[DFT-PBEsol] tetragonal NbAlSr2O6 [I4/m], V(Al)^× defect, 40-atom cell, from the pure elements: energy of formation = 12.73 eV
[hybrid DFT (HSE06)] orthorhombic Al2AuZr [Cmcm], (100) surface plane, 10.2 Å film: vacuum work function = 4.43 eV
[SevenNet-0 (machine-learned potential)] monoclinic Pt3Rh8 [C2/m], V(Rh)^× defect (site 2 of 4), 33-atom cell, Rh-rich: energy of formation = 1.13 eV
[DFT (LDA)] cubic Rh3CaO4 [Pm-3n], V(Rh)^× defect, 32-atom cell, from the pure elements (remark: doubtful: it includes the strain energy of another functional's geometry): energy of formation = 1.48 eV
[hybrid DFT (HSE06)] monoclinic Ir3Y5 [Cc], V(Ir)^× defect (10-fold site), 32-atom cell, Y-rich (remark: doubtful: it includes the strain energy of another functional's geometry): energy of formation = 0.55 eV
[TPSS] Ca2PdPt5Al4 [Cmmm] (remark: doubtful: it includes the strain energy of another functional's geometry): formation energy from the elements = -0.96 eV per atom
[DFT-PBEsol] Y2PtAl [P4/mmm], (110) surface, 7.5 Å film: calculated bandgap energy = 0.00 eV
[HISS] tetragonal La5PSe4 [I4/mmm], (110) surface plane, 9.0 Å film (remark: doubtful: it includes the strain energy of another functional's geometry): γ_surf = 0.55 J/m²
[DFT (r2SCAN)] tetragonal Zn2CuPd9 [P4/mmm], Ga(Zn) defect, 1 in 8: cell parameter a = 3.878 Å, length of lattice vector c = 11.49 Å, average distance from the impurity site to the 12 nearest atoms = 2.731 Å, ΔV/V (per-atom volumes) = 0.073 %
[r²SCAN+D3(BJ)] tetragonal AlPtO4 [I4_1md], N(O) defect (next to 2 Al and 1 Pt), 1 in 16: substitution energy = 4.05 eV
[DFT-PBEsol] tetragonal Al4ZnIr5 [P4/mmm], (110) surface plane, 8.4 Å film: mean density of states in a window of roughly ±0.2 eV centred on EF = 0.520 states/eV per atom
[HISS+SOC] tetragonal SnPt2Y2 [P4/mbm], (100) surface plane, 11.4 Å film: calculated bandgap energy = 0.00 eV
[MACE-MPA-0+D3(BJ) (machine-learned potential)] monoclinic ZnMgSr4Sb3As [Cm]: compression modulus = 37 GPa
[RS-DDH] rhombohedral BaGe7P12 [R-3]: calculated largest Eg near the Fermi energy = 1.537 eV, calculated HOMO-LUMO energy gap ΔEHL = 1.537 eV; vs experiment: band gap 1.6 eV (powder, diffuse reflectance)
[HSE12+SOC] monoclinic SnPb3SSe3 [Cm], (010) surface plane, 10.6 Å film: conduction band minimum below the vacuum level = 3.86 eV
[PET-OMat-S (machine-learned potential)] Au2CuAgS8 [P2]: average volume per atom = 20.6 A^3/atom